Computed values

Calculations on MgIn2SnN4 (I-42m) (on the lattice of MgGa2SnN4) with HSE12s yield a lowest optical-branch frequency at the BZ center (negative for an imaginary mode) of 137.5 cm^-1.
With DFT-PBEsol, we obtain for ScZrSi$_{2}$P$_{2}$ (P4mm, tetragonal) (using the ScZrSi$_{2}$As$_{2}$ cell parameters) a lowest optical-branch frequency at the BZ center (negative for an imaginary mode) of 84.10 cm^-1.
Calculations on Ba2In3Sn (Cm) with PET-OMAD-S (machine-learned potential) (remark: doubtful: it relaxed to a cell whose proportions differ from the given one's by over 8%) yield an atomic volume of 32 A^3/atom.
With DFT-HSE06, we obtain for MnPb (P2$_{1}$3, cubic) an atomic volume of 24 A^3/atom.
With DFT (LDA), we obtain for PbZn3S2Se2 (Cmm2) a formation enthalpy of -0.6 eV atom⁻¹.
With DFT-r2SCAN, we obtain for CrCo2Ga (I4/mmm) an atomic volume of 11 A^3/atom. When CrCo2Ga (Fm-3m) is measured, the volume is 12.23 Å³/atom (diffraction).
Calculations on KGaAsH (P3m1) with DFT-HSE06 yield a calculated band gap E$_{g}$ of 1.9 eV.
Calculations on BeZnS$_{2}$ (P-4m2, tetragonal) with r2SCANh yield a calculated band gap E$_{g}$ of 4.1 eV.
With DFT-HSE06, we obtain for NaKBr$_{2}$ (Fm-3m, cubic) a calculated direct band gap of 4.812 eV.
Calculations on KAgBiCl$_{6}$ (C2, monoclinic) with DFT-r2SCAN yield an atomic volume of 31 A^3/atom.
Calculations on Sn2Pb3Si3 (Cmm2) with DFT-r2SCAN yield an atomic volume of 31 A^3/atom.
Calculations on Mg2Zr2Zn (I4/mmm) with DFT-PBEsol yield a formation enthalpy of -0.1 eV atom⁻¹.
With DFT (LDA), we obtain for Cs$_{3}$SeO$_{4}$H (P-43m, cubic) a formation enthalpy of -1.1 eV atom⁻¹.
Calculations on Mg2LaS3 (P-3m1) with DFT-r2SCAN yield an atomic volume of 20 A^3/atom.
Calculations on BeCdGe$_{2}$Bi$_{4}$ (I-4, tetragonal) with PET-OMat-S (machine-learned potential) yield a G$_{VRH}$ of 15.47 GPa, a Young's modulus (Voigt–Reuss–Hill average) of 40.91 GPa, a second-order elastic constant C$_{11}$ of 49.98 GPa, a second-order elastic constant C$_{12}$ of 32.76 GPa, a second-order elastic constant C$_{13}$ of 31.56 GPa and a second-order elastic constant C$_{33}$ of 53.76 GPa.
With DFT (LDA), we obtain for Pd$_{3}$In (Pm-3m, cubic) (+1.5% (111) biaxial strain) a calculated band gap E$_{g}$ of 0.0 eV.